Simulation summary

1. La2MoO6 (space group I41/acd): r²SCAN calculated band gap 3.05 eV [lab value: optical gap = 3.65 eV (at an unstated temperature, by reflection spectroscopy, on a powder)]
2. Rb3ReO5 (space group P-1): r2SCAN0 calculated band gap 5.48 eV